Simulation summary

GAM gives Co6Cu2FeNi (Amm2) a total magnetic moment per atom of 1.37 Bohr magnetons per atom. WC gives LaGaSbBi (C222_1) (remark: doubtful: it includes the strain energy of another functional's geometry) a formation energy from the elements of -0.65 eV atom⁻¹. MACE-MPA-0+D3(BJ) (machine-learned potential) gives TeO3 (P-421c) a volume of 12.6 A^3/atom. When TeO3 (R-3c) is measured, the volume is 11.35 Å³/atom (diffraction). PET-OMat-S (machine-learned potential) gives Tl2PuCl6 (P-3m1) a formation energy from the elements of -1.65 eV atom⁻¹. HSE06+BSE gives C5H3I2N (Fmm2) (under 2 GPa) a binding energy of the first direct exciton of 0.921 eV, an energy of the lowest optically active exciton of 3.337 eV and a n at 589 nm including e–h interaction of 2.266. HSE06 gives KMgBiI6 (P312) an effective mass of electrons of 1.03 m_e. PET-OMAD-S+D3(BJ) (machine-learned potential) gives Al2Se3S2 (Cm) (-2% uniaxial strain along [010]) a volume of 20.5 A^3/atom. PBEsol+SOC gives Nb2GaC (R-3m) (remark: doubtful: it includes the strain energy of another functional's geometry) a formation energy from the elements of -0.53 eV atom⁻¹.